beta-Si3N4, P63 before optimization by PBEsol → calculated minimum direct band gap 4.379 eV [experimental value: Si3N4 (c (cubic), Fd-3m): band gap = 4.8 eV]
PtS2 [P-3m1, #164], biaxially strained by +2% in the (0001) plane by r2SCAN+rVV10 (remark: doubtful: it relaxed to a cell whose proportions differ from the given one's by over 8%) → V/N 18.6 Å³ per atom [experimental value: unstrained PtS2 (P-3m1): volume = 18.26 Å³/atom (diffraction)]
IrPdNi2Si2Ge2 [Pm, #6] by PET-OMat-S (machine-learned potential) → modulus of rigidity (Hill average) 63.04 GPa, Hill Young's modulus EH 166.1 GPa
NiAl5 [C2/m, #12], uniaxial strain ε = -4.5% along [100] by PBE → calculated bandgap 0.00 eV